Simulation summary

formula, space group, system, method, remark, volume [Å³ per atom], lab value
ordered Sn₀.₈₇₅Si₀.₁₂₅, P-43m, -, GFN1-xTB (tight binding), -, 32, -
CoFeNiPt, Pmmm, -0.75% uniaxial strain along [010], EAM (force field), -, 12, -
Li₇Pb₂, Cmmm, +0.75% uniaxial strain along [100], PET-OMat-S (machine-learned potential), -, 19, unstrained Li7Pb2 (P-3m1): volume = 18.66 Å³/atom (diffraction)
Cu₆Se₈TaV, P-4m2, +2% biaxial strain in the (001) plane, DFT-PBEsol, -, 22, -
Hf₂VZr, Imm2, -1% biaxial strain in the (001) plane, PET-OMat-S (machine-learned potential), -, 20, -
SrHg, Pm-3m, -, DFT-r2SCAN, -, 31, volume = 30.16 Å³/atom (diffraction)
ordered Mg₀.₂Cd₀.₈Ag, P4/mmm, -, PET-OMAD-S (machine-learned potential), -, 18, -
marcasite-type OsP2, Pnnm, +1.6% uniaxial strain along [010], DFT-PBEsol, -, 15, unstrained OsP2 (Pnnm): volume = 14.64 Å³/atom (diffraction)
4H-SZn, -, +1.6% biaxial strain in the (0001) plane, DFT (LDA), -, 19, "unstrained SZn (4-layer polytype, P63mc): volume = 19.81 Å³/atom (diffraction)"
K₃O₁₂W₄, Im-3m, -1% uniaxial strain along [001], DFT-PBEsol, -, 12, -
demicheleite-(Cl) (BiClS), Pnma, +3% biaxial strain in the (001) plane, PBE+D3(BJ), -, 26, unstrained BiClS (Pnma): volume = 25.79 Å³/atom (diffraction)
Ni4Ag3In3, P2/m, +1.5% biaxial strain in the (100) plane, DFT-PBE, -, 18, -
TiWSi4, Amm2, -1.2% uniaxial strain along [001], MACE-MPA-0 (machine-learned potential), doubtful: it relaxed to a cell whose proportions differ from the given one's by over 8%, 14, -
TaNb2P3, Fdd2, -, PET-OMAD-S (machine-learned potential), -, 16, -
ordered Ba₀.₅Sr₀.₅Zr₀.₅Ti₀.₅O₃, Pmm2, +3% biaxial strain in the (001) plane, MACE-MPA-0 (machine-learned potential), -, 15, -
CuIrMo₂, Pmm2, at 8 GPa, SevenNet-0 (machine-learned potential), -, 14, -